Simulation summary

When Cs2Cd3Te4 (Ibam) is measured, the band gap is 2.45 eV (direct). HSE06 gives monoclinic Cs2Cd3Te4 (space group P2/c, No. 13) a computed lowest direct bandgap of 2.48 eV.

r2SCAN+U predicts that rhombohedral Ni4O3(O2) (space group R-3m, No. 166) has a largest atom-resolved magnetic moment of 1.66 Bohr magnetons, a μ0M of 0.00 T and an energy change from FM to the most stable non-FM ordering of -85 meV per magnetic atom.

r2SCAN gives orthorhombic DyTaN2(014) surface (space group Pnma, No. 62) a vacuum work function of 3.50 eV.

r2SCAN+U gives orthorhombic Na2NiTiO4(010) surface (space group Pbcm, No. 57) a γ_surf of 0.95 J m⁻².

r2SCAN gives cubic RaAu(110) surface (space group Pm-3m, No. 221) a γ_surf of 0.43 J m⁻².

PBEsol gives GaHf2TaO8 (space group I-42m) an elastic shear modulus of 41 GPa and an elastic modulus (E) of 115 GPa.

DD-r2SCANH with spin-orbit coupling predicts that trigonal SeS (space group P3221, No. 154) has a computed band gap of 2.56 eV.

r2SCAN+rVV10 gives the (110) surface of Ga2Te5 (space group I4/m) a VBM depth below vacuum of 5.17 eV.

Boltzmann equation in the hybrid HSE06 predicts that monoclinic Ag4ZnP12 (space group P21, No. 4) (temperature: 300) has a HSE06 lattice thermal conductivity κ_lat at 300 K, averaged over x, y and z of 1.09 W m-1 K-1, a phonon thermal conductivity κph in the direction where it is lowest, from the Boltzmann equation with HSE06 at 300 K of 0.58 W m-1 K-1, a max-to-min anisotropy ratio of the phonon thermal conductivity at 300 K from HSE06 BTE calculations of 2.50, a mean ratio of phonon linewidth to phonon frequency at 300 K from the Boltzmann equation with HSE06 force constants of 2.42 % and a relative weight of the Wigner coherence term in κ_lat at 300 K (BTE with the HSE06 hybrid functional) of 16.90 %.

vdW-DF-cx gives rhombohedral Cu2Au2Sn (space group R-3m, No. 166) a magnetic moment per atom of 0.00 Bohr magnetons per atom.

Experimentally, MoB2 (P6/mmm) has a volume of 8.36 Å³/atom (diffraction). r2SCAN gives tetragonal MoB2 (space group I41/amd, No. 141) an atomic volume of 8.7 Å³/atom.

Boltzmann equation in r2SCAN gives cubic ordered Mg0.75Zn0.25O (space group Pm-3m, No. 221) a fractional contribution of intermode tunnelling to κph at T = 300 K from the phonon Boltzmann equation in r2SCAN of 3.00 %, a ratio of maximum to minimum directional lattice thermal conductivity at 300 K from the Boltzmann transport equation with the r2SCAN functional of 1.00, a r2SCAN BTE phonon thermal conductivity κph in the direction of poorest heat conduction at 300 K of 23.15 W m-1 K-1, a mean relative phonon linewidth at 300 K (BTE, r2SCAN) of 1.50 % and a directionally averaged lattice thermal conductivity κL at 300 K from the r2SCAN phonon BTE of 23.15 W m-1 K-1.